Simulation summary

Within r2SCAN, Sc2Si3Ge [R-3m] is found to have a density of states within about 0.2 eV of the Fermi level of 0.741 states/eV per atom, a Drude plasma energy (mean over directions) of 5.586 eV, a Drude plasma energy (in the basal plane) of 5.680 eV, a Drude plasma energy (along c) of 5.392 eV, a resistivity times mean free path, ρλ (mean over directions) of 8.933 10⁻¹⁶ Ω m² and a resistivity times mean free path, ρλ (in the basal plane) of 8.435 10⁻¹⁶ Ω m². Within PBEsol, Be2Cl5Cs [C2, #5] is found to have a mean distance from Be to its 4 nearest neighbours of 2.028 Å. Within PBEsol, CuMg3Pd2 [P4/mmm, #123] is found to have an elastic constant C33 of 106.4 GPa, an elastic constant C44 of 67.33 GPa, a Drude plasma energy (mean over directions) of 6.922 eV, a Drude plasma energy (along c) of 7.221 eV, a resistivity times mean free path, ρλ (mean over directions) of 9.786 10⁻¹⁶ Ω m² and a resistivity times mean free path, ρλ (in the basal plane) of 9.538 10⁻¹⁶ Ω m². In the lab, unstrained Fe3Sn (P63/mmc) shows an ordered moment of 2.2 μB (for Fe, saturation magnetisation). hexagonal Fe3Sn (+5.4% shear strain between [11-20] and [0001]) was studied in AM05, where its density of states within about 0.2 eV of the Fermi level equals 0.674 states/eV per atom, its spin polarisation near the Fermi level equals -13.23 % and its largest spin moment on one atom equals 2.375 μB.